{"compound": "hexagonal GaS", "space_group": "P63mc", "measured": "GaS (β): band gap 2.5 eV (indirect)", "method": "optB88-vdW", "computed band gap [eV]": 1.55}
{"compound": "Zn2SeTe", "space_group": "P2", "measured": "ZnSe0.5Te0.5 (alloy, F-43m): band gap 2.3 eV", "method": "PBE+rVV10L+U", "computed band gap [eV]": 0.62}
{"compound": "sulvanite-type NbCu3Se4", "measured": "band gap 2.14 eV (powder, optical absorption)", "method": "PBE", "computed band gap [eV]": 1.37}
{"compound": "PbSb2O6-type SrSb2O6", "space_group": "P-31m", "system": "(10-11) surface, 7.0 Å film", "measured": "bulk SrSb2O6 (P-31m): band gap 5.0 eV (powder, optical)", "method": "HSE06@PBE", "computed band gap [eV]": 3.98}
{"compound": "Na3BSeS2", "space_group": "C2/c", "method": "HSE06@PBE", "computed band gap [eV]": 3.44}
{"compound": "InGa5As6", "space_group": "Cm", "system": "(010) surface, 6.1 Å film", "method": "PBEsol", "computed band gap [eV]": 0.20}
{"compound": "rhombohedral ordered Ga0.5Al1.5O3", "space_group": "R3", "measured": "Ga0.5Al1.5O3 (alloy, R-3c): band gap 7.88 eV (film, XPS energy-loss onset)", "method": "GW (G0W0 from PBE)", "computed band gap [eV]": 7.36}
{"compound": "trigonal SnGe2SeTe2", "space_group": "P3m1", "system": "(11-20) facet, 6.3 Å film", "method": "PBE", "computed band gap [eV]": 0.36}
{"compound": "Au2P3", "space_group": "C2/m", "method": "WC", "computed band gap [eV]": 0.00}
{"compound": "orthorhombic NbTi2Hf2N5", "space_group": "Imm2", "system": "(0 1 0) facet, 6.6 Å film", "method": "PBEsol", "computed band gap [eV]": 0.00}
{"compound": "hexagonal AgCaAs", "space_group": "P63/mmc", "system": "(11-20) facet, 8.8 Å film", "method": "PBEsol", "computed band gap [eV]": 0.23}
{"compound": "orthorhombic Ag2GeS3", "space_group": "Cmc21", "system": "(0 1 0) facet, 7.0 Å film", "measured": "bulk Ag2GeS3 (Cmc21): band gap 2.04 eV (powder, UV-vis diffuse reflectance)", "method": "PBE", "computed band gap [eV]": 1.24}
{"compound": "trigonal Ga9In3TeSe2S9", "space_group": "P31m", "method": "LDA", "computed band gap [eV]": 0.82}
{"compound": "hexagonal BiNa3", "space_group": "P63/mmc", "system": "(0001) facet, 11.2 Å film", "measured": "BiNa3 (6-layer polytype, P63/mmc): band gap 0.07 eV (film, 4 layers, 4.5 K, scanning tunnelling spectroscopy)", "method": "HSE06", "computed band gap [eV]": 0.00}
{"compound": "CaHBr", "space_group": "P4/nmm", "method": "r²SCAN+D3(BJ)", "computed band gap [eV]": 4.46}
{"compound": "wurtzite GaP", "system": "(10-10) facet, 6.6 Å film", "measured": "GaP (wurtzite, P63mc): band gap 2.13 eV (nanostructure, 4 K)", "method": "PBE+D3", "computed band gap [eV]": 1.50}
{"compound": "orthorhombic BC2N", "space_group": "Pmm2", "measured": "BC2N (phase not stated): band gap 2.0 eV", "method": "r2SCAN", "computed band gap [eV]": 2.00}
{"compound": "hexagonal Sn3Pt2", "space_group": "P63/mmc", "system": "(0001) facet, 6.5 Å film", "method": "LDA", "computed band gap [eV]": 0.00}
{"compound": "Sr2CuO2Br2", "space_group": "I4/mmm", "system": "(100) surface, 4.0 Å film", "method": "PBE", "computed band gap [eV]": 0.00}
{"compound": "monoclinic ordered In0.25Al0.25Ga0.5P", "space_group": "Cm", "method": "HSE06@PBE", "computed band gap [eV]": 1.96}
{"compound": "cubic Ga4AsN3", "space_group": "P-43m", "method": "r2SCAN", "computed band gap [eV]": 0.00}
{"compound": "monoclinic SnSi5", "space_group": "Cm", "method": "PBE0@PBE", "computed band gap [eV]": 1.52}
{"compound": "monoclinic TaVTe4", "space_group": "P2/m", "method": "HSEsol", "computed band gap [eV]": 0.00}
{"compound": "monoclinic CoMnGe2", "space_group": "C2/m", "system": "(1 0 0) facet, 5.5 Å film", "method": "PBEsol", "computed band gap [eV]": 0.00}
{"compound": "trigonal PdTe2", "space_group": "P-3m1", "system": "(10-10) facet, 10.6 Å film", "measured": "bulk PdTe2 (C6, P-3m1): band gap 0 eV (a metal, no gap)", "method": "rev-vdW-DF2", "computed band gap [eV]": 0.00}
{"compound": "orthorhombic NiSi", "space_group": "Pmmn", "system": "(0 1 0) facet, 8.1 Å film", "measured": "bulk NiSi (Pnma): band gap 0 eV (a metal, no gap)", "method": "r²SCAN+rVV10", "computed band gap [eV]": 0.00}
{"compound": "trigonal Sn4Cu3Au", "space_group": "P-3m1", "system": "(10-10) facet, 10.8 Å film", "method": "PBE", "computed band gap [eV]": 0.00}
{"compound": "orthorhombic Sr2Li2CTe", "space_group": "Pmn21", "system": "(1 0 0) facet, 4.1 Å film", "method": "LDA", "remark": "doubtful: the gap is so narrow that the bands may be crossed or inverted", "computed band gap [eV]": 0.08}
{"compound": "trirutile Ta2MgO6", "system": "(0 0 1) facet, 18.4 Å film", "measured": "Ta2MgO6 (P42/mnm): optical gap 4.28 eV (at an unstated temperature, from the absorption edge in transmission, on a single crystal)", "method": "PBE", "computed band gap [eV]": 2.79}
{"compound": "cubic Ca4SiI4", "space_group": "P-43m", "method": "HSE06", "computed band gap [eV]": 1.13}
{"compound": "Ti2CrN3", "space_group": "Immm", "system": "(010) surface, 4.2 Å film", "method": "PBEsol", "computed band gap [eV]": 0.00}
{"compound": "ZrMo2O8", "space_group": "P-3m1", "system": "sheet, 3 layers", "method": "PBE0@PBE", "computed band gap [eV]": 5.65}